{"compound": "orthorhombic Cs5TaS4Cl2", "space_group": "Pmmn", "method": "HSE06", "theoretical lowest direct bandgap [eV]": 3.79, "theoretical band-gap energy (incl. SOC) [eV]": 3.77, "density ρ [g/cc]": 3.50, "formation energy ΔE_cp relative to the most competing phases [meV per atom]": 55}
{"compound": "orthorhombic PbB2O4", "space_group": "C222", "method": "PBE", "cell volume per atom [Å³/atom]": 10.2}
{"compound": "orthorhombic MnFe2SiN4", "space_group": "Pmn21", "method": "r2SCAN", "stabilization energy of the best altermagnetic state over the best non-altermagnetic state [meV per magnetic atom]": 0.5, "average altermagnetic spin splitting [eV]": 0.025, "largest altermagnetic band splitting [eV]": 0.13}
{"compound": "tetragonal Na2MgI4", "space_group": "I-4", "method": "HSE06", "theoretical lowest direct bandgap [eV]": 4.72}
{"compound": "KMgSb", "space_group": "P4/nmm", "measured": "volume 31.65 Å³/atom (diffraction)", "method": "PBE", "cell volume per atom [Å³/atom]": 32.5}
{"compound": "ThCr2Si2-type BaZn2P2", "method": "the RPA on formation and cohesion (on PBEsol's orbitals)", "formation energy in the random phase approximation [eV/atom]": -0.78, "RPA cohesive energy [eV/atom]": 2.91}
{"compound": "half-Heusler MgAgAs", "method": "HSEsol", "theoretical lowest direct bandgap [eV]": 0.13, "density ρ [g/cc]": 5.67, "formation energy ΔE_cp relative to the most competing phases [meV per atom]": 12}
{"compound": "trigonal Ti3Co4Si3", "space_group": "P3m1", "method": "r2SCAN", "density ρ [g/cc]": 5.96, "E_coh [eV/atom]": 5.38}
{"compound": "rhombohedral Ba2Zn(BO3)2", "space_group": "R-3m", "method": "r2SCAN", "total magnetic moment per atom [μB/atom]": 0.00}
{"compound": "Rb3CuZrS4", "space_group": "P21", "method": "r2SCAN", "cell volume per atom [Å³/atom]": 30.8}
{"compound": "trigonal Gd2CF2", "space_group": "P-3m1", "method": "r2SCAN", "shear elastic modulus [GPa]": 68, "elastic modulus [GPa]": 170}
{"compound": "orthorhombic EuLu2O4", "space_group": "Cmcm", "method": "r2SCAN", "shear elastic modulus [GPa]": 73, "elastic modulus [GPa]": 187}
{"compound": "Cs2VTe3", "space_group": "C2/m", "method": "r2SCAN+rVV10", "total magnetic moment per atom [μB/atom]": 0.00}
{"compound": "Gd6FeBi2", "space_group": "P-62m", "measured": "volume 28.46 Å³/atom (250 K, diffraction)", "method": "r2SCAN+rVV10", "cell volume per atom [Å³/atom]": 28.6}
{"compound": "tetragonal Y2ZrO5", "space_group": "I-4m2", "method": "r2SCAN", "total magnetic moment per atom [μB/atom]": 0.00}
{"compound": "monoclinic K8Ni2Mo3O16", "space_group": "C2", "method": "r2SCAN", "remark": "the magnetic order is undecided", "site magnetic moment (max.) [μ_B]": 0.67, "magnetisation μ_0M [T]": 0.04, "magnetic energy difference ΔE = E_other − E_FM (lowest-energy other order) [meV per magnetic atom]": 0.0}